MACE-MPA-0 (machine-learned potential) run on HfNi5RuZn (Amm2) finished: VRH shear modulus G = 56.06 GPa, Young's modulus E in the Hill approximation = 151.3 GPa, ω_max(Γ) of the simulation cell = 226.7 cm-1, mixing energy relative to HfNi6Zn and HfRu6Zn in the P-6m2 structure = 28.68 meV atom⁻¹, Poisson's ratio νH in the Hill approximation = 0.349, vL (polycrystal) = 4.830 km/s
PBEsol run on Fr2NaAlCl6 (Fm-3m) (remark: doubtful) finished: hole effective mass (harmonic mean over directions) = 1.862 m0
r2SCAN+rVV10 run on Y4Ge2N (I4/mmm), (001) surface, 22.6 Å film finished: electron work function = 2.76 eV
r2SCAN run on FePtRh2 (I-4m2) finished: a = 3.819 Å, length of lattice vector c = 7.629 Å, density = 13.63 g cm⁻³, avg. NN distance rNN = 2.699 Å, minimum atomic pair distance r_min = 2.699 Å
HSE06 run on CuIn4Ir (Fmmm), neutral antisite In on the Ir sublattice (InIr), 24-atom supercell, referenced to the pure elements (remark: doubtful: it includes the strain energy of another functional's geometry) finished: energy of formation = 1.60 eV
HSE12 run on CaCl3Rb (P4/mbm), (100) surface, t_film = 7.4 Å (remark: doubtful: it includes the strain energy of another functional's geometry) finished: γ_surf = 0.23 J m-2
r2SCAN run on In2ZrTiF10 (Cm) (remark: doubtful) finished: hole effective mass (harmonic mean over directions) = 1.011 m0
r2SCAN run on ZrTa3W8 (P3m1) finished: transverse elastic wave velocity in the polycrystal = 2.331 km/s, θD from the mean sound velocity = 299.5 K
HSE06 run on ordered Cd0.5Zn0.5S0.625Te0.375 (P3m1), neutral Te vacancy (VTe) (next to 4 Zn), 48-atom supercell (remark: doubtful) finished: theoretical widest DOS gap near the Fermi level EF = 0.425 eV
r2SCAN run on Au9Cu (P2/m) finished: ΔEf = 0.00 eV per atom
PBEsol run on AgCoCu5 (I4mm), neutral Ag vacancy (VAg), 35-atom supercell finished: N(E) within ~0.4 eV of EF = 0.576 states/eV per atom, near-EF spin polarization = -49.55 %, total magnetization of the cell = 8.345 μ_B, largest single-site spin moment (m_max) = 1.630 μ_B
PBEsol run on BrCuO2Sr2 (R-3m) finished: average volume per atom = 21.7 Å^3/atom [measured: volume 22.21 Å³/atom (diffraction)]
BEEF-vdW run on O4SiZn2 (I-42m), (101) surface, t_film = 8.1 Å finished: electron affinity (EA) = 4.54 eV
MGGAC run on Ca8Rh (Fm-3m), (111) surface, 12.7 Å film (remark: doubtful) finished: N(E) within ~0.2 eV of EF = 0.826 states/eV per atom
LDA run on BiBrMnSe2, slab cut parallel to the (001) plane, t ≈ 13 Å, outermost Bi atoms replaced with In finished: N(E) within ~0.2 eV of EF = 0.318 states/eV per atom, near-EF spin polarization = 98.83 %, largest single-site spin moment (m_max) = 3.951 μ_B
r2SCAN+D3(BJ) run on AuC2SiTa4 (P-6m2), (11-20) surface, t_film = 7.9 Å finished: electron work function = 4.16 eV
MGGAC run on Fe3Ge2NiZr3 (P31m) finished: N(E) within ~0.4 eV of EF = 0.659 states/eV per atom, near-EF spin polarization = -29.87 %, largest single-site spin moment (m_max) = 2.935 μ_B
BEEF-vdW run on Au3Cu2 (C2/m), (001) surface, t_film = 4.5 Å (remark: doubtful: the k-mesh, or the interpolation on it, may be too coarse) finished: electron work function = 4.84 eV
PBEsol run on Ta5Ga3 (I4/mcm), (101) surface, 11.3 Å film finished: N(E) within ~0.2 eV of EF = 0.844 states/eV per atom
SOGGA11-X run on Ba2NbIrO6 (Fm-3m), Sr substituting for Ba, 1 in 8 finished: theoretical widest DOS gap near the Fermi level EF = 5.370 eV, theoretical gap between the highest occupied and lowest unoccupied levels = 5.370 eV
HISS run on AsGaInN (R3m), (11-20) surface, t_film = 7.4 Å finished: theoretical energy gap = 1.14 eV
HSEsol run on CsNaPo (P4/nmm), (100) surface, 5.4 Å film finished: electron affinity (EA) = 1.37 eV
MACE-MPA-0 (machine-learned potential) run on orthorhombic CuO2Sr finished: average volume per atom = 14.7 Å^3/atom
BEEF-vdW run on Hf2N8NbZr5 (P2/m), neutral antisite Nb on the Zr sublattice (NbZr) (site 2 of 2), 32-atom supercell, referenced to the pure elements (remark: doubtful: it includes the strain energy of another functional's geometry) finished: energy of formation = 1.50 eV